MACE-MPA-0 (machine-learned potential) predicts that BiGaAsSb (R3m, #160) has a Hill shear modulus of 13.38 GPa, an aggregate Young's modulus Y (VRH) of 36.02 GPa, a second-order elastic constant C11 of 59.49 GPa, a second-order elastic constant C12 of 32.32 GPa, a second-order elastic constant C13 of 32.88 GPa and a second-order elastic constant C33 of 42.47 GPa.

PET-OMat-S (machine-learned potential) predicts that wurtzite zinc selenide (P6₃mc, #186) has a Hill shear modulus of 26.75 GPa, an aggregate Young's modulus Y (VRH) of 69.18 GPa, a second-order elastic constant C11 of 93.89 GPa, a second-order elastic constant C12 of 42.40 GPa, a second-order elastic constant C13 of 30.16 GPa and a second-order elastic constant C33 of 108.9 GPa. In the lab, ZnSe (F-43m) shows a shear modulus of 29.1 GPa and a Young's modulus of 70 GPa.

PET-OMat-S (machine-learned potential) predicts that zirconium chromium nitride (ZrCrN₂) (P-6m2, #187) (remark: not the ground state) has a Hill shear modulus of 57.38 GPa, an aggregate Young's modulus Y (VRH) of 151.7 GPa, a second-order elastic constant C11 of 184.8 GPa, a second-order elastic constant C12 of 146.8 GPa, a second-order elastic constant C13 of 56.74 GPa and a second-order elastic constant C33 of 408.0 GPa.

MACE-MPA-0 (machine-learned potential) gives potassium sodium vanadium fluoride (KNaVF₆) (F-43m, #216) a Hill shear modulus of 14.61 GPa, an aggregate Young's modulus Y (VRH) of 37.04 GPa, a second-order elastic constant C11 of 51.47 GPa, a second-order elastic constant C12 of 14.21 GPa, a second-order elastic constant C44 of 12.40 GPa and a Voigt-Reuss-Hill Poisson ratio ν_VRH of 0.268.

LDA predicts that In₃PAs₂ (I-4m2, #119) has a Hill shear modulus of 29.52 GPa, an aggregate Young's modulus Y (VRH) of 76.58 GPa, a second-order elastic constant C11 of 108.5 GPa, a second-order elastic constant C12 of 30.43 GPa, a second-order elastic constant C13 of 49.96 GPa and a second-order elastic constant C33 of 88.72 GPa.

MACE-MPA-0 (machine-learned potential) gives TiAl3N4 (Pm) a Hill shear modulus of 83.50 GPa, an aggregate Young's modulus Y (VRH) of 214.5 GPa, a Voigt-Reuss-Hill Poisson ratio ν_VRH of 0.284, a longitudinal wave velocity of the polycrystalline aggregate of 8.927 km s⁻¹, an aggregate shear-wave velocity V_S of 4.901 km s⁻¹ and a Θ_D (elastic) of 730.6 K.

SevenNet-0 (machine-learned potential) predicts that Y6ScAlN8 (C2/m) has a Hill shear modulus of 81.81 GPa and an aggregate Young's modulus Y (VRH) of 209.9 GPa.

GFN1-xTB (tight binding) gives wurtzite AlP (P63mc) a Hill shear modulus of 36.84 GPa, an aggregate Young's modulus Y (VRH) of 93.62 GPa, a second-order elastic constant C11 of 122.1 GPa, a second-order elastic constant C12 of 47.78 GPa, a second-order elastic constant C13 of 33.20 GPa and a second-order elastic constant C33 of 139.7 GPa.

PET-OMat-S (machine-learned potential) gives zirconium niobium silicide (ZrNb₃Si₄) (Pm, #6) a Hill shear modulus of 101.9 GPa, an aggregate Young's modulus Y (VRH) of 255.7 GPa, a Voigt-Reuss-Hill Poisson ratio ν_VRH of 0.254, a longitudinal wave velocity of the polycrystalline aggregate of 7.044 km s⁻¹, an aggregate shear-wave velocity V_S of 4.045 km s⁻¹ and a Θ_D (elastic) of 530.1 K.

SevenNet-0 (machine-learned potential) predicts that lithium arsenide (Fm-3m, #225) has a Hill shear modulus of 19.97 GPa, an aggregate Young's modulus Y (VRH) of 52.28 GPa, a second-order elastic constant C11 of 54.60 GPa, a second-order elastic constant C12 of 41.01 GPa, a second-order elastic constant C44 of 39.55 GPa and a Voigt-Reuss-Hill Poisson ratio ν_VRH of 0.309.

GGA-PBEsol gives Cu2O (Pn-3m) a Hill shear modulus of 2.51 GPa, an aggregate Young's modulus Y (VRH) of 7.49 GPa, a second-order elastic constant C11 of 147.6 GPa, a second-order elastic constant C12 of 130.2 GPa and a second-order elastic constant C44 of 0.71 GPa. In the lab, Cu2O (Pn-3m) shows a shear modulus of 10.35 GPa (Cu2O type, Hill average from single-crystal elastic constants, ultrasonic pulse), a Young's modulus of 30.12 GPa (cuprite, 293 K), a C11 of 121 GPa (cuprite, simple cubic, quoted earlier experiment), a C12 of 105 GPa and a C44 of 10.9 GPa (cubic).

MACE-MPA-0 (machine-learned potential) predicts that PtCuAlAs (Pmn21) (remark: doubtful: it relaxed to a cell whose proportions differ from the given one's by over 8%) has a Hill shear modulus of 21.80 GPa and an aggregate Young's modulus Y (VRH) of 61.27 GPa.

PET-OMat-S+D3(BJ) (machine-learned potential) gives BiSbTe3 (Cm) a Hill shear modulus of 16.75 GPa, an aggregate Young's modulus Y (VRH) of 43.20 GPa, a frequency of the highest optical mode at Γ in the computed cell of 156.2 cm^-1 and an energy relative to the P21/m ordering of 1.033 meV per atom.

SevenNet-0 (machine-learned potential) predicts that the Fe-Pt-Au-Ni compound FePtAuNi (Pmmm, #47) (remark: not the ground state) has a Hill shear modulus of 47.97 GPa, an aggregate Young's modulus Y (VRH) of 132.3 GPa, a Voigt-Reuss-Hill Poisson ratio ν_VRH of 0.379, a longitudinal wave velocity of the polycrystalline aggregate of 4.076 km s⁻¹, an aggregate shear-wave velocity V_S of 1.797 km s⁻¹ and a Θ_D (elastic) of 249.6 K.

PET-OMAD-S (machine-learned potential) predicts that Al4PN3 (P-43m) has a Hill shear modulus of 71.63 GPa, an aggregate Young's modulus Y (VRH) of 186.6 GPa, a second-order elastic constant C11 of 216.3 GPa, a second-order elastic constant C12 of 128.1 GPa, a second-order elastic constant C44 of 99.13 GPa and a Voigt-Reuss-Hill Poisson ratio ν_VRH of 0.302.

PET-MAD-S 1.6 (machine-learned potential) gives Ge₅HfN₈ (Pm, #6) a Hill shear modulus of 33.32 GPa and an aggregate Young's modulus Y (VRH) of 93.67 GPa.

PET-OMat-S (machine-learned potential) gives hafnium vanadium nitride (Hf₃V₅N₈) (Pmm2, #25) a Hill shear modulus of 140.5 GPa, an aggregate Young's modulus Y (VRH) of 359.5 GPa, a Voigt-Reuss-Hill Poisson ratio ν_VRH of 0.279, a longitudinal wave velocity of the polycrystalline aggregate of 6.925 km s⁻¹, an aggregate shear-wave velocity V_S of 3.832 km s⁻¹ and a Θ_D (elastic) of 594.2 K.

SevenNet-l3i5 (machine-learned potential) gives hafnium niobium oxide (HfNbO₄) (I4₁md, #109) a Hill shear modulus of 69.16 GPa, an aggregate Young's modulus Y (VRH) of 187.2 GPa, a second-order elastic constant C11 of 398.0 GPa, a second-order elastic constant C12 of 52.54 GPa, a second-order elastic constant C13 of 166.2 GPa and a second-order elastic constant C33 of 359.7 GPa.

PET-OMAD-S (machine-learned potential) gives aluminum phosphate (I-4, #82) a Hill shear modulus of 22.25 GPa, an aggregate Young's modulus Y (VRH) of 48.05 GPa, a second-order elastic constant C11 of 62.75 GPa, a second-order elastic constant C12 of -25.90 GPa, a second-order elastic constant C13 of 12.91 GPa and a second-order elastic constant C33 of 57.48 GPa. When AlPO4 (berlinite, P3121) is measured, the shear modulus is 33 GPa (298 K, isotropic average, constant electric field).

LDA gives ZrHf3O8 (Cmmm) a Hill shear modulus of 104.1 GPa, an aggregate Young's modulus Y (VRH) of 271.7 GPa, a Voigt-Reuss-Hill Poisson ratio ν_VRH of 0.306, a longitudinal wave velocity of the polycrystalline aggregate of 6.603 km s⁻¹ and an aggregate shear-wave velocity V_S of 3.493 km s⁻¹.

PET-MAD-S 1.6 (machine-learned potential) gives cristobalite-like boron phosphate a Hill shear modulus of 62.97 GPa, an aggregate Young's modulus Y (VRH) of 138.9 GPa, a second-order elastic constant C11 of 147.8 GPa, a second-order elastic constant C12 of -38.20 GPa, a second-order elastic constant C13 of 44.46 GPa and a second-order elastic constant C33 of 166.7 GPa.

BLYP+D3(BJ) gives Sr2Si (Fm-3m) (on the lattice of Ca2Si) a Hill shear modulus of 13.73 GPa, an aggregate Young's modulus Y (VRH) of 38.46 GPa, a second-order elastic constant C11 of 95.18 GPa, a second-order elastic constant C12 of 48.57 GPa and a second-order elastic constant C44 of 9.50 GPa.

PET-OMat-S (machine-learned potential) gives TiNbSiGe (Pmmm, #47) a Hill shear modulus of 52.39 GPa and an aggregate Young's modulus Y (VRH) of 139.5 GPa.

PET-OMat-S (machine-learned potential) predicts that GaBP2 (P-4m2) has a Hill shear modulus of 75.78 GPa, an aggregate Young's modulus Y (VRH) of 185.0 GPa, a second-order elastic constant C11 of 214.8 GPa, a second-order elastic constant C12 of 39.49 GPa, a second-order elastic constant C13 of 69.55 GPa and a second-order elastic constant C33 of 208.7 GPa.

GFN1-xTB (tight binding) predicts that WZrS4 (P-6m2) (remark: doubtful: it relaxed to a cell whose proportions differ from the given one's by over 8%) has a Hill shear modulus of 24.34 GPa, an aggregate Young's modulus Y (VRH) of 64.09 GPa, a second-order elastic constant C11 of 148.7 GPa, a second-order elastic constant C12 of 57.84 GPa and a second-order elastic constant C13 of 18.47 GPa.

PET-OMat-S (machine-learned potential) gives the Y-Hf-Co compound YHfCo₁₁ (Imm2, #44) a Hill shear modulus of 63.14 GPa and an aggregate Young's modulus Y (VRH) of 166.3 GPa.

SevenNet-l3i5 (machine-learned potential) gives Zn₂PCl (P-6m2, #187) a Hill shear modulus of 13.24 GPa, an aggregate Young's modulus Y (VRH) of 36.66 GPa, a second-order elastic constant C11 of 66.91 GPa, a second-order elastic constant C12 of 53.13 GPa, a second-order elastic constant C13 of 41.03 GPa and a second-order elastic constant C33 of 71.86 GPa.

GGA-PBEsol predicts that ZrO2 (Pca21) has a Hill shear modulus of 104.6 GPa, an aggregate Young's modulus Y (VRH) of 269.0 GPa, a total energy with respect to the rutile-type structure of -58.63 meV per atom, a Voigt-Reuss-Hill Poisson ratio ν_VRH of 0.286 and a longitudinal wave velocity of the polycrystalline aggregate of 7.582 km s⁻¹. Experimentally, ZrO2 (baddeleyite, P21/c) has a shear modulus of 97 GPa. Experimentally, ZrO2 (phase not stated) has a Young's modulus of 200 GPa, a Poisson's ratio of 0.3 (commercial gauge block ceramic) and a longitudinal speed of sound of 7020 m/s (ceramic, sample density 5.70 g/cm3).

PET-OMat-S (machine-learned potential) gives C11b molybdenum disilicide a Hill shear modulus of 164.0 GPa, an aggregate Young's modulus Y (VRH) of 387.4 GPa and a relative energy vs. the P6222 polymorph of -39.84 meV per atom. When MoSi2 (I4/mmm) is measured, the shear modulus is 164.8 GPa (tetragonal, sample density 5.991 g/cm3, about 96% dense) and the Young's modulus is 407 GPa (ceramic, sintered).

PET-OMAD-S (machine-learned potential) predicts that the Li-Pt compound LiPt₇ (Fm-3m, #225) has a Hill shear modulus of 85.16 GPa, an aggregate Young's modulus Y (VRH) of 227.3 GPa, a second-order elastic constant C11 of 307.9 GPa, a second-order elastic constant C12 of 189.6 GPa, a second-order elastic constant C44 of 108.7 GPa and a Voigt-Reuss-Hill Poisson ratio ν_VRH of 0.335.

GGA-PBEsol gives ordered Cd₀.₂₅Zn₀.₇₅Te (P-43m, #215) a Hill shear modulus of 20.72 GPa, an aggregate Young's modulus Y (VRH) of 54.32 GPa, a second-order elastic constant C11 of 65.60 GPa, a second-order elastic constant C12 of 38.85 GPa and a second-order elastic constant C44 of 27.79 GPa.

PET-OMat-S (machine-learned potential) predicts that ordered InP₀.₅As₀.₂₅Sb₀.₂₅ (Pm, #6) has a Hill shear modulus of 25.33 GPa, an aggregate Young's modulus Y (VRH) of 64.42 GPa, a Voigt-Reuss-Hill Poisson ratio ν_VRH of 0.272, a calculated Vickers hardness (empirical relation) of 3.824 GPa, a longitudinal wave velocity of the polycrystalline aggregate of 4.012 km s⁻¹ and an aggregate shear-wave velocity V_S of 2.246 km s⁻¹.